Calculated properties

zinc blende gallium(III) antimonide (F-43m) by r²SCAN -> highest zone-centre vibration of the computed cell 223.4 cm⁻¹
ordered TiGe0.5Si1.5 (P4/mmm) by r²SCAN -> formation energy -0.3 eV/atom
AgAuNi2 (Fm-3m) by r²SCAN -> formation energy 0.2 eV/atom
BeZn3S4 (I-42m) by GGA-PBEsol -> hole mass (harmonic mean over directions) 0.419 m_e, shear modulus (Hill average) 40.67 GPa, Young's modulus (Hill average) 104.9 GPa, elastic constant C11 118.3 GPa, elastic constant C12 65.76 GPa
VMoS2Se2 (P3m1) by rVV10 -> density of states within about 0.2 eV of the Fermi level 0.272 states/eV per atom, spin polarisation near the Fermi level -56.41 %, shear modulus (Hill average) 28.65 GPa, Young's modulus (Hill average) 72.31 GPa, elastic constant C11 165.2 GPa, elastic constant C12 47.68 GPa
Ca4PNBr2 (P2/m) by GGA-PBEsol -> shear modulus (Hill average) 29.70 GPa, Young's modulus (Hill average) 73.59 GPa, Poisson's ratio (Hill average) 0.239, longitudinal speed of sound in a polycrystal 5.127 km/s, transverse speed of sound in a polycrystal 3.003 km/s
Ru2WMg (P4/mmm) by MS-PBEl -> volume 15 Å³/atom
PtZr2Ti (Ama2) by HSE -> density of states within about 0.2 eV of the Fermi level 0.782 states/eV per atom
stannite HgCu2GeS4 (I-42m) by PET-OMAD-S (machine-learned potential) -> lowest optical phonon at the zone centre (negative if imaginary) 42.11 cm⁻¹
zinc blende beryllia by mBEEF -> volume 7 Å³/atom; vs experiment: BeO (P63mc): volume 6.90 Å³/atom (diffraction)
NbHfC (R3m), lattice fixed to that of TiNbC by SOGGA -> resistivity times mean free path, ρλ (in the basal plane) 10.79 10⁻¹⁶ Ω m², resistivity times mean free path, ρλ (along c) 8.255 10⁻¹⁶ Ω m²
Pt7Cu (Fm-3m) by r²SCAN -> volume 15 Å³/atom; vs experiment: volume 14.77 Å³/atom (diffraction)
Ag4Mg2Sr (I4/mmm) by GGA-PBEsol -> lowest optical phonon at the zone centre (negative if imaginary) 66.81 cm⁻¹, resistivity from phonons at 300 K (in the basal plane) 10.01 μΩ cm, resistivity from phonons at 300 K (along c) 10.49 μΩ cm, electron-phonon coupling constant λ 0.264, electrons' mean free path at 300 K 15.34 nm
Co3HoB2 (P6/mmm), +3% uniaxial deformation along [11-20] by PBEsol+SOC (remark: doubtful: the cells may be in different spin or electronic states, so their differences needn't come from the stated change) -> density of states within about 0.2 eV of the Fermi level 1.167 states/eV per atom, largest orbital moment on one atom, in size 3.954 μB
Zn2BeO3 (Imm2) by GGA-PBEsol -> calculated smallest direct gap 1.738 eV
MgFeF6 (R-3), +1.6% biaxial strain in the (0001) plane by GGA-PBEsol -> lowest optical phonon at the zone centre (negative if imaginary) -163.6 cm⁻¹
Zn2Ge (Fm-3m) by DFT-LDA -> bulk modulus 80 GPa
ordered PtSe0.75S1.25 (Pm) by rev-vdW-DF2 -> hole mass (harmonic mean over directions) 1.135 m_e, energy of mixing from PtS2 and PtSe2 in the R-3m structure 5.120 meV/atom
A15 elemental iron (Pm-3n) by mTASK -> density of states within about 0.2 eV of the Fermi level 0.705 states/eV per atom, spin polarisation near the Fermi level -67.39 %, largest spin moment on one atom 2.912 μB; vs experiment: Fe (γ, Fm-3m): ordered moment 0.7 μB (for Fe, neutron diffraction)
BiSb3Se4Te2 (Pm) by rVV10 -> shear modulus (Hill average) 20.45 GPa, Young's modulus (Hill average) 51.26 GPa, Poisson's ratio (Hill average) 0.253
SnRaLiNaSe4 (I-4) by GGA-PBEsol -> bulk modulus 31 GPa
PtTeSe (P3m1) by r²SCAN -> phonon-limited resistivity at 300 K 50 μΩ cm
NiNbSi2 (P4/nmm) by HSE (remark: without LO-TO splitting) -> highest zone-center phonon frequency 395 cm-1
AgSb2Sn (P4mm) by HSE -> volume 24 Å³/atom